At the DFT (r2SCAN) level, VTaB2 [Amm2] shows a V/N of 10 Å³/atom.
At the DFT (r2SCAN) level, PdPt4Ga12 [P-3m1] shows a V/N of 18 Å³/atom.
At the r2SCANh level, λ-tantalum pentoxide shows a V/N of 12 Å³/atom. In experiments on Ta2O5 (Pmmm), the volume is 12.73 Å³/atom (diffraction).
At the DFT (r2SCAN) level, FeSi3 [P2_1/m] shows a V/N of 14 Å³/atom.
At the DFT (r2SCAN) level, Zn5SeS4 [I-4] shows a V/N of 20 Å³/atom.
At the DFT (r2SCAN) level, Sc4As3Te [Cmmm] shows a V/N of 22 Å³/atom.
At the DFT-PBEsol level, Co3IrGa4 [Im-3m] shows a V/N of 12 Å³/atom.
According to DFT (r2SCAN), AuAg3La4Te8 [P1] has a V/N of 30 Å³/atom.
According to r2SCAN+rVV10, Pb3Bi2Te6 [Fddd] has a V/N of 35 Å³/atom.
At the r2SCAN+rVV10 level, Be9Sb2SiTe8 [Pmm2] shows a V/N of 23 Å³/atom.
According to DFT (r2SCAN), Al2TaHf3C2 [P3m1] has a V/N of 16 Å³/atom.
According to DFT (r2SCAN), NaCoGeO4 [P21/m] has a V/N of 11 Å³/atom.
According to r2SCANh, Sn3CdGeTe2Se3 [P3m1] has a V/N of 29 Å³/atom.
According to r2SCAN+rVV10, HgSe4 [P3_121] has a V/N of 26 Å³/atom.
At the r2SCAN+U level, uvarovite garnet Cr2Ca3Si3O12 shows a V/N of 11 Å³/atom. As measured, it has a volume of 10.79 Å³/atom (diffraction).
According to DFT (r2SCAN), Au3Cu2Cs [P6/mmm] has a V/N of 21 Å³/atom.